Formula  Space group  Case  Method  Remark  Result  observed
wurtzite GaSb  -  -  DFT (PBEsol)  without LO-TO splitting  highest phonon wavenumber at q = 0 (without LO–TO splitting) 223 cm^-1  GaSb (F-43m): highest zone-centre phonon = 226 cm⁻¹ (by Raman scattering, on a bulk sample)
Pb2CoMgO4  P4/mmm  -  DFT (PBEsol)  -  enthalpy of formation -1.06 eV atom⁻¹  -
Pb$_{2}$SO$_{5}$  C2/m  +1% biaxial strain in the (001) plane  PET-OMAD-S (machine-learned potential)  -  elastic strain energy 0.874 meV/atom; ⟨σ$_{∥}$⟩ (tension positive) 0.876 GPa  -
lanthanum yttrium oxide (La$_{5}$YO$_{9}$)  Cm  -  r2SCAN meta-GGA  -  volume per atom 16.0 Å³/atom  -
NiAs-type TiSb  P63/mmc  started as P63/mmc  r2SCAN meta-GGA  -  enthalpy of formation -0.57 eV atom⁻¹  formation enthalpy = -126.6 kJ/mol (powder, 298 K, high-temperature direct synthesis calorimetry)
Ti-Al compound Ti$_{3}$Al$_{5}$  Pmmm  +2% uniaxial strain along [100], other dimensions held  DFT (PBEsol)  -  average DOS within approximately ±0.2 eV of the Fermi level 0.605 states/eV per atom; elastic strain energy 3.413 meV/atom; axial stress under uniaxial loading (tensile positive) 3.874 GPa  -
yttrium nickel phosphide (YNi$_{2}$P$_{2}$)  I4/mmm  -  DFT (PBE)  -  volume per atom 14.2 Å³/atom  -
Na2TaNbO6  P4/mmm  -  r2SCAN meta-GGA  -  enthalpy of formation -2.76 eV atom⁻¹  -